Pb2AlTaO6 (P4/mmm), +4.5% shear strain between [001] and [110] by PBE0@PBE => theoretical band gap 3.50 eV
Pb₂CuWSe₆ (I4/m, No. 87) by PBEsol => volume 23.1 Å³ per atom
NaCuTiN2 (P-4m2) by PBE => volume 14.2 Å³ per atom
ordered Sn₀.₅Ge₀.₅ (Pmma, No. 51) by PBE+D3(BJ) (remark: doubtful) => density of states within about 0.2 eV of the Fermi level 0.099 states/eV per atom
HgPSe₃ (C2/m, No. 12), biaxially strained by -1% in the (001) plane by PBE0@PBE => theoretical smallest direct gap 2.072 eV
GaAl₂P₂As (Cm, No. 8), biaxially strained by +1% in the (001) plane by SevenNet-0 (machine-learned potential) => energy relative to the unstrained cell 1.902 meV/atom, mean in-plane stress, positive in tension 1.403 GPa
hcp Co (P63/mmc) by PBEsol (remark: without LO-TO splitting) => top optical phonon 262 cm⁻¹
BaSnTi₂O₆ (Amm2, No. 38) by PBEsol => energy of formation -2.78 eV per atom
CdSnSeTe (P4/mmm, No. 123) by vdW-DF-cx => density of states within about 0.2 eV of the Fermi level 0.212 states/eV per atom, mean Fermi velocity 6.798 10⁵ m/s
ordered AlAs₀.₄Sb₀.₆ (I-4m2, No. 119) by WC => theoretical band gap 0.70 eV
MoSi₃C₄ (P3m1, No. 156) by PBEsol => energy of formation 0.04 eV per atom
Hf2SnSiO8 (Pm) by PW91 (remark: doubtful: it includes the strain energy of another functional's geometry) => energy of formation -2.72 eV per atom
ordered GeS₀.₂₅Se₀.₇₅ (Pm, No. 6), biaxially strained by +0.5% in the (001) plane by WC => theoretical band gap 0.80 eV [experimental value: GeS0.25Se0.75 (alloy, Pnma): band gap = 1.27 eV (nanostructure, diffuse reflectance)]
AgCu2In (F-43m) by LDA => density of states within about 0.2 eV of the Fermi level 0.271 states/eV per atom, mean Fermi velocity 12.76 10⁵ m/s
fluorite-type LuH₂ (Fm-3m, No. 225) by SevenNet-l3i5 (machine-learned potential) => volume 10.6 Å³ per atom [experimental value: volume = 10.62 Å³/atom (diffraction)]
LaTiRu₂O₆ (R3, No. 146) by MACE-MPA-0 (machine-learned potential) (remark: without LO-TO splitting) => top optical phonon 556 cm⁻¹
rock-salt HfC (Fm-3m, No. 225), biaxially strained by -1.6% in the (001) plane by PBE => volume 12.2 Å³ per atom
AgTlI₂ (P4/mmm, No. 123) by PBE => volume 33.3 Å³ per atom [experimental value: AgTlI2 (I4/mcm): volume = 33.30 Å³/atom (diffraction)]
MgCdZnS₃ (P3m1, No. 156), biaxially strained by +2.4% in the (0001) plane by PBEsol => mean electron mass 0.16 electron masses
MgGa₂S₂Se₂ (C2, No. 5), (001)-plane biaxial strain: +2.25%, cell clamped out of plane by PBEsol => mean electron mass 0.21 electron masses
SnGeRhVTe₆, two-dimensional structure by r2SCAN => theoretical band gap 0.17 eV
Nb₂VFe₉ (P6₃mc, No. 186) by PBE => largest spin moment on one atom 2.700 μB
NbW₃CN₃ (Cm, No. 8), biaxially strained by +1.5% in the (001) plane by PBE => lattice constant a 5.811 Å, lattice constant b 5.910 Å, lattice constant c 5.784 Å, density 13.50 g/cm³, mean distance to the nearest neighbour 2.208 Å, shortest distance from Nb to its first shell of neighbours 2.223 Å
Fe₆Co₆PtNi (P4mm, No. 99), biaxially strained by +1% in the (100) plane by PBE => net moment 2.01 μB per atom
Na₃Ag₂ (P4/mmm, No. 123), [100], [001] shear strain component = +4.5% by PET-OMAD-S (machine-learned potential) => energy relative to the unstrained cell 1.790 meV/atom, shear stress 0.525 GPa
FeNi₂Cu (R3m, No. 160) by EAM (force field) (remark: without LO-TO splitting) => top optical phonon 299 cm⁻¹
SnC (P6₃mc, No. 186) by PBEsol => theoretical band gap 0.87 eV
ordered W₀.₅Mo₀.₅O₃ (P4/nmm, No. 129), P4/nmm ordering, 33% unlike pairs by PET-OMAD-S (machine-learned potential) => energy relative to the P4/nmm order with 100% unlike pairs -1.159 meV/atom
Hf2S (P63/mmc), +1% biaxial strain in the (11-20) plane by PET-OMat-S (machine-learned potential) => energy relative to the unstrained cell 2.911 meV/atom, mean in-plane stress, positive in tension 2.362 GPa
Bi (Im-3m), at 0.5 GPa by MACE-MPA-0 (machine-learned potential) => volume 31.1 Å³ per atom [experimental value: Bi (R-3m) at ambient pressure: volume = 35.38 Å³/atom (diffraction)]
Nb by SevenNet-l3i5 (machine-learned potential) => volume 18.3 Å³ per atom [experimental value: volume = 17.98 Å³/atom (diffraction)]
SbTaO₄ (Cmmm, No. 65) by PBE (remark: without LO-TO splitting) => top optical phonon 714 cm⁻¹